We ran r²SCAN on cristobalite-type GeO$_{2}$ in P4$_{1}$2$_{1}$2 (-0.8% strain applied along the [110] axis) and found that its atomic volume is 14.7 Å³ per atom. In experiments on unstrained GeO2 (P42/mnm), the volume is 9.20 Å³/atom (diffraction).
We ran HSE06 on Mg2HgZnS4 in Cm (+1.5% biaxial strain in the (010) plane) and found that its atomic volume is 23.1 Å³ per atom.
We ran r²SCAN on δ-WN in P$\bar{6}$m2 (+4.5% strain applied along the [0001] axis) and found that its atomic volume is 10.4 Å³ per atom. Measurements on unstrained WN (P-6m2) find a volume of 10.23 Å³/atom (diffraction).
When tetragonal AgLiCdSiS$_{4}$ in I$\bar{4}$ is calculated with PBEsol, the atomic volume is 20.8 Å³ per atom.
When hexagonal Hf$_{6}$RhPb$_{2}$ in P$\bar{6}$2m is calculated with SevenNet-0 (machine-learned potential), the atomic volume is 21.7 Å³ per atom.
When rhombohedral CsNaInBi in R3m is calculated with r2SCAN+D4, the atomic volume is 41.5 Å³ per atom.
When Zr6GeSb2 in P-62m (P-62m order with 42% unlike pairs) is calculated with PBEsol, the atomic volume is 21.3 Å³ per atom.
When Ga4BPAs4 in Imm2 (+2% biaxial strain in the (100) plane) is calculated with GFN1-xTB (tight binding), the atomic volume is 21.9 Å³ per atom.